First-principles data

When ReFe6Ge6 (space group No. 191) is calculated with PET-OMat-S (machine-learned potential), the elastic constant C44 is 68.80 GPa, the Poisson's ratio (Hill average) is 0.256, the longitudinal speed of sound in a polycrystal is 4.803 km/s, the transverse speed of sound in a polycrystal is 2.752 km/s and the elastic Debye temperature is 383.5 K.

When Cd3SnSe4 (space group No. 121) is calculated with DFT (PBEsol), the formation energy is -0.42 eV/atom.

When Pt is calculated with LDA (VWN), the density of states within about 0.2 eV of the Fermi level is 1.768 states/eV per atom and the mean Fermi velocity is 4.383 10⁵ m/s.

When LaMgHfAs3 (space group No. 11) is calculated with DFT (PBEsol), the density is 6.969 g/cm³, the mean distance to the nearest neighbour is 2.661 Å, the lattice constant a is 7.601 Å, the lattice constant b is 4.073 Å, the lattice constant c is 9.135 Å and the β of the conventional cell is 107.4 °.

When quaternary Heusler CrFeCoGe (space group No. 216) (+0.8% isotropic strain within the (001) plane) is calculated with HSE12s, the density of states within about 0.2 eV of the Fermi level is 0.430 states/eV per atom, the spin polarisation near the Fermi level is -31.92 % and the largest spin moment on one atom is 2.876 μB.

When MgNi2O3 (space group No. 12) is calculated with HSE06 hybrid DFT, the net magnetic moment is 0.66 μB/atom.

When Ga2Al3PAs4 (space group Imm2) (on the lattice of In2Al3PAs4) is calculated with evGW0@r²SCAN, the calculated smallest direct gap is 1.815 eV.

We ran HSE06 hybrid DFT on Ta3NbW2C3 (space group No. 156) and found that its calculated band gap is 0.00 eV.

When HfZr3Pb2As2 (space group P-3m1) (P-3m1 order with 17% unlike pairs) is calculated with r²SCAN+rVV10+SOC (remark: doubtful: it includes the strain energy of another functional's geometry), the formation energy is -0.79 eV/atom.

We ran MACE-MPA-0 (machine-learned potential) on W4Ru2CoCu (space group No. 38) (uniaxial strain ε = -1% along [001]) and found that its volume is 14.3 Å³/atom.

We ran PET-OMat-S (machine-learned potential) on Cd5Ir6Al (space group No. 71) and found that its bulk modulus is 160 GPa.

When MgLaScO4 (space group No. 39) is calculated with SCAN, the mean electron effective mass is 1.12 m_e.

We ran ωB97X on KYbBr3 (space group No. 221) (-0.75% isotropic strain within the (111) plane) (remark: 4f levels left out) and found that its calculated band gap is 9.35 eV.

When ordered Hf0.5Ti0.5NiSi (space group No. 38) (-1.5% isotropic strain within the (001) plane) is calculated with DFT (PBEsol), the volume is 14.0 Å³/atom.

We ran SevenNet-l3i5 (machine-learned potential) on FeInF6 (space group No. 166) (remark: not the ground state) and found that its volume is 11.6 Å³/atom.

We ran DFT (PBEsol) on Ca2BiInS5 (space group No. 36) (under 4 GPa pressure) and found that its volume is 21.2 Å³/atom.

We ran PET-OMat-S (machine-learned potential) on Pd3Au2Al (space group Cmmm) and found that its bulk modulus is 146 GPa.

We ran r²SCAN+rVV10 on ordered Zr3Co2Si1.5Ge1.5 (space group No. 38) and found that its calculated band gap is 0.00 eV.

We ran EAM (force field) on Zr3PdNiCuAl3 (space group No. 174) (+0.75% isotropic strain within the (11-20) plane) and found that its volume is 17.3 Å³/atom.

We ran DFT (PBEsol) on ordered Ta0.5Nb0.5W0.5Mo0.5 (space group No. 216) (uniaxial strain ε = +1.5% along [001]) and found that its volume is 16.5 Å³/atom.

When CaAlBSnO6 (space group No. 146) is calculated with PET-OMat-S (machine-learned potential), the volume is 12.3 Å³/atom.

When C4H12I4N2 (space group No. 2) (under 4 GPa pressure) is calculated with HSE06 hybrid DFT, the calculated band gap is 2.59 eV.

When Hf5Al4 (space group No. 193) is calculated with DFT (PBEsol), the formation energy is -0.33 eV/atom.

We ran DFT (PBEsol) on Ba2FePbF6 (space group No. 123) and found that its density of states within about 0.2 eV of the Fermi level is 0.879 states/eV per atom, its spin polarisation near the Fermi level is -65.90 % and its largest spin moment on one atom is 3.091 μB.

When BaRu2BiP (space group I4mm) is calculated with rSCAN (remark: doubtful: it includes the strain energy of another functional's geometry), the formation energy is -0.61 eV/atom.

When FeGaI6 (space group No. 8) (under 2 GPa pressure) is calculated with mTASK, the net magnetic moment is 0.62 μB/atom.

We ran r2SCAN meta-GGA on GeS2 (space group No. 152) and found that its bulk modulus is 32 GPa. Measurements on GeS2 (amorphous) find a bulk modulus of 13.5 GPa.

When ZrRh6Al (space group No. 123) is calculated with DFT (PBEsol), the volume is 14.2 Å³/atom.

When CsIF2 (space group P63/mmc) is calculated with HSE06 hybrid DFT, the calculated band gap is 3.91 eV.

When C24H16 (space group No. 4) (under 2 GPa pressure) is calculated with rVV10, the calculated band gap is 0.77 eV. Experiment gives C24H16 (P21) an optical gap of 2.21 eV (film, UV-vis absorption onset).

We ran DFT (PBEsol) on Mn3Fe3Co2Ni2 (space group No. 99) (-1.5% isotropic strain within the (001) plane) (remark: doubtful) and found that its strain normal to the (001) plane is 1.334 %.

We ran r²SCAN+D3(BJ) on Hf2ZrSe3Te3 (space group No. 156) and found that its density of states within about 0.2 eV of the Fermi level is 0.160 states/eV per atom.